We ran PBEsol on Hf1 N5 Ti1 Zr3 in Imm2 and found that its formation energy from the elements is -1.9 eV/atom.

When GaAlO3 (alloy, R-3c) is measured, the band gap is 6.45 eV (film, XPS energy-loss onset). We ran PBE on a neutral Ga-on-Al antisite (6-fold site) in GaAlO3 in P1 (30-atom cell) and found that its calculated largest E_g near the Fermi energy is 2.914 eV and its calculated energy gap between occupied and unoccupied states is 2.914 eV.

We ran SevenNet-0 (machine-learned potential) on an Ag1 F4 H2 Na1(010) slab in C2/m (film thickness 3.5 Å) and found that its surface energy γ is 0.2 J m⁻².

As measured, TiSi2 (Cmcm) has a = 3.55, b = 13.49, c = 3.55 Å (film, X-ray diffraction, on the paper's own axes). We ran PBEsol on C49 TiSi2 in Cmcm and found that its unit-cell edge length a is 3.518 Å, its b is 13.35 Å and its unit cell dimension c is 3.557 Å.

We ran PBE on a chlorine atom occupying a selenium lattice site (next to 3 W) in Se4 Ta1 W1 in P-6m2 (1-in-16 doping, with +0.5% equibiaxial strain parallel to (0001)) (remark: doubtful: it includes the strain energy of another functional's geometry) and found that its substitution energy E_sub is 0.7 eV.

When PbS (Fm-3m) is measured, the ionisation energy is 5 eV (photoemission threshold). When a rock-salt PbS(001) slab (film thickness 12.0 Å) is calculated with r2SCAN, the ionization potential (IP) is 4.6 eV.

When a Hf1 Si6 Ta2(001) slab in C222 (film thickness 6.6 Å) is calculated with r2SCAN, the E_vac − E_F is 4.1 eV.

When Ge1 Si1 W1 in Cmcm is calculated with PBE, the V/N is 15 Å^3/atom.

When an Ag2 O2 Pd1(010) slab in Immm (film thickness 9.1 Å) is calculated with PBEsol, the calculated electronic band gap is 0.0 eV.

When a sheet of InGaS2 in R3m (1 layer) is calculated with SevenNet-l3i5+D3(BJ) (machine-learned potential), the cleaving energy is 0.3 J m⁻².

We ran r2SCAN on MnFe2Ni in P4mm and found that its near-Fermi-level density of states (DOS, window half-width ≈ 0.4 eV) is 0.662 states/eV per atom, its spin polarization near the Fermi level is -54.63 % and its highest spin moment of any atom is 3.508 Bohr magnetons.

When a neutral interstitial fluorine atom in I1 Li1 O3 in P3 (cell size N_atoms = 30) is calculated with PBEsol (remark: doubtful), the total spin moment per cell is 0.497 Bohr magnetons and the highest spin moment of any atom is 0.066 Bohr magnetons.

Measurements on MgZn2O3 (alloy, P63mc) find a band gap of 3.99 eV (film, optical transmission). We ran HSE06@PBE on MgZn2O3 in P3m1 and found that its calculated largest E_g near the Fermi energy is 2.997 eV and its calculated energy gap between occupied and unoccupied states is 2.997 eV.

When Cd4Te3S in Pm-3m is calculated with PET-OMat-S (machine-learned potential), the B_0 is 49 GPa.

When an arsenic atom occupying a sulfur lattice site (site 4 of 5) in S5 Se1 Zn6 in P3m1 (sublattice concentration 1/15) is calculated with RPBE, the calculated largest E_g near the Fermi energy is 1.748 eV and the calculated energy gap between occupied and unoccupied states is 0.000 eV.

When a neutral interstitial oxygen atom in Al9 Ba1 Fe2 in P6/mmm (cell size N_atoms = 24) is calculated with r2SCAN, the largest host-atom relaxation distance is 0.259 Å.

We ran PBEsol on B1 In1 P2 in R3m and found that its unit-cell edge length a is 3.628 Å, its unit cell dimension c is 18.80 Å, its density ρ is 4.361 g/cm^3, its mean nearest-neighbour distance is 2.118 Å and its smallest interatomic separation is 1.934 Å.

When Lu2 O3 S3 Y2 in Pm is calculated with PBEsol (remark: doubtful), the m_h* (harmonic average over directions) is 0.976 m_e.

We ran PBE on a Cl6 Cs2 Ge1(111) slab in Fm-3m (film thickness 11.4 Å) and found that its ionization potential (IP) is 6.5 eV.

When Hf2 S5 Te1 Zr1 in Cm is calculated with PBE+D3(BJ), the formation energy from the elements is -1.5 eV/atom.

We ran MACE-MPA-0 (machine-learned potential) on a neutral aluminum-site vacancy (next to 6 Al, 3 Co, 1 Ni and 4 Ru) in Al6 Co1 Ni2 Ru3 in P-3m1 (36-atom cell, chemical potentials of the pure elements) and found that its ΔE_f is 3.4 eV.

We ran LDA on a freestanding sheet of In4 S2 Se1 Te1 in Pm (thickness of 2 layers) and found that its electron band mass is 0.17 m_e.

We ran rVV10 on a freestanding sheet of In2 S1 Se1 in R3m (1 monolayer) (remark: doubtful: it includes the strain energy of another functional's geometry) and found that its formation energy from the elements is -0.5 eV/atom.

In the lab, PtSi (Pnma) shows a work function of 5.4 eV (300 K). When an orthorhombic PtSi(010) slab in Pnma (film thickness 5.5 Å) is calculated with PBE, the E_vac − E_F is 4.8 eV.

When Na2 Nb1 O6 Ta1 in R3 is calculated with MACE-MPA-0+D3(BJ) (machine-learned potential), the transverse wave speed c_T in a polycrystalline solid is 2.833 km/s and the Debye temperature from elastic constants is 399.8 K.

We ran r2SCAN on the (010) surface of PtNiGeSi in P21/m (3.5 Å film) and found that its E_vac − E_F is 4.7 eV.

When Ge3 Si1 Sn2 in Cmc21 is calculated with PBE, the density ρ is 4.972 g/cm^3, the mean nearest-neighbour distance is 2.510 Å, the unit-cell edge length a is 12.68 Å, the b is 7.323 Å, the unit cell dimension c is 6.956 Å and the mean interatomic distance between silicon and its 4 nearest neighbouring atoms is 2.434 Å.

When NaPb2LaTi4O12 in P-42m is calculated with PBE, the V/N is 12 Å^3/atom.

We ran HSEsol on a C2 In1 V1(11-20) slab in R3m (film thickness 10.2 Å) and found that its ionization potential (IP) is 4.6 eV.

We ran PBEsol on C5 Ta4 Zr1 in I4/m and found that its near-Fermi-level density of states (DOS, window half-width ≈ 0.4 eV) is 0.298 states/eV per atom.

We ran revTPSS on Br3 Cl1 In4 in Cm (remark: doubtful: it includes the strain energy of another functional's geometry) and found that its formation energy from the elements is -0.7 eV/atom.

When a corundum V2O3(0001) slab (film thickness 9.5 Å) is calculated with PBEsol (remark: doubtful), the near-Fermi-level density of states (DOS, window half-width ≈ 0.2 eV) is 0.523 states/eV per atom, the spin polarization near the Fermi level is 57.13 % and the highest spin moment of any atom is 1.272 Bohr magnetons.